Computed values

## rhombohedral iridium aluminum fluoride IrAlF6 (R-3, no. 148), Mn substituting for Ir (Mn_Ir), 1 in 4
PBEsol results
calculated widest gap near the Fermi level: 1.966 eV
calculated gap between filled and empty levels: 0.000 eV

## orthorhombic SeS (P212121, no. 19), As substituting for S (As_S) (site 2 of 2), 1 in 16
DD-r²SCANH results
remark: doubtful
calculated widest gap near the Fermi level: 1.274 eV

## Cu2CdGeSSe3 (P1)
HSEsol results
calculated widest gap near the Fermi level: 1.083 eV
calculated gap between filled and empty levels: 1.083 eV

## monoclinic LiSb3O8 (P21/c, no. 14), neutral O vacancy defect (Vac_O) (site 1 of 4), 48-atom cell
HSE06 results
calculated widest gap near the Fermi level: 2.515 eV
calculated gap between filled and empty levels: 2.515 eV

## rhombohedral LiH3N3C3O3Cl (R3m, no. 160), neutral H vacancy defect (Vac_H), 28-atom cell
r²SCAN-L results
calculated widest gap near the Fermi level: 2.937 eV
calculated gap between filled and empty levels: 1.153 eV

## CsCu3S2 (P-3m1), neutral Cs vacancy, 36-atom cell
r²SCAN+rVV10 results
calculated widest gap near the Fermi level: 1.800 eV
calculated gap between filled and empty levels: 0.000 eV

## orthorhombic TaSr2NO3 (Cmcm, no. 63), P substituting for N (P_N), 25% P
HSE06 results
calculated widest gap near the Fermi level: 1.377 eV
calculated gap between filled and empty levels: 1.377 eV

## chalcopyrite MgSiAs2, Cd substituting for Mg (Cd_Mg), 1 in 10
HSE06 results
calculated widest gap near the Fermi level: 1.813 eV
calculated gap between filled and empty levels: 1.813 eV
measured: undoped MgSiAs2 (I-42d): band gap 1.83 eV

## stannite SnCdCu2Te4, Ca substituting for Cu (Ca_Cu), 1 in 8
r2SCAN results
calculated widest gap near the Fermi level: 0.508 eV
calculated gap between filled and empty levels: 0.000 eV

## triclinic ordered KCu2NbTe0.5Se3.5 (P1, no. 1), close pair
HSEsol results
calculated widest gap near the Fermi level: 2.160 eV
calculated gap between filled and empty levels: 2.160 eV

## orthorhombic HgCd6Se3Te4 (Imm2, no. 44)
r²SCAN+D3(BJ)-ATM results
calculated widest gap near the Fermi level: 0.662 eV
calculated gap between filled and empty levels: 0.662 eV

## monoclinic ordered Cd0.8Hg0.2Te (Cm, no. 8), neutral Te vacancy defect (Vac_Te) (site 4 of 5), 30-atom cell
HSE06 results
calculated widest gap near the Fermi level: 1.638 eV
calculated gap between filled and empty levels: 1.638 eV
measured: undoped Cd0.8Hg0.2Te (alloy, F-43m): band gap 1.05 eV (300 K, optical transmission)

## Ag4TeO4S (P213), Au substituting for Ag (6-fold site), 1 in 16
PBEsol results
calculated widest gap near the Fermi level: 1.004 eV
calculated gap between filled and empty levels: 1.004 eV

## rhombohedral CdRb2Se2O6 (R-3m, no. 166), P substituting for O (P_O), 1 in 24
DD-r²SCANH results
remark: doubtful
calculated widest gap near the Fermi level: 3.513 eV
measured: undoped CdRb2Se2O6 (R-3m): band gap 4.75 eV (powder, UV-vis diffuse reflectance)

## GeBi2Te4 (R-3m), Mo substituting for Bi, 1 in 8
r²SCAN+rVV10 results
calculated widest gap near the Fermi level: 0.620 eV
calculated gap between filled and empty levels: 0.620 eV
measured: undoped GeBi2Te4 (R-3m): band gap 0.2 eV (0 K)

## Zn3V2O8 (Cmce)
r²SCAN+rVV10 results
calculated widest gap near the Fermi level: 3.040 eV
calculated gap between filled and empty levels: 3.040 eV
measured: band gap 2.96 eV (powder, UV-vis absorption edge with integrating sphere)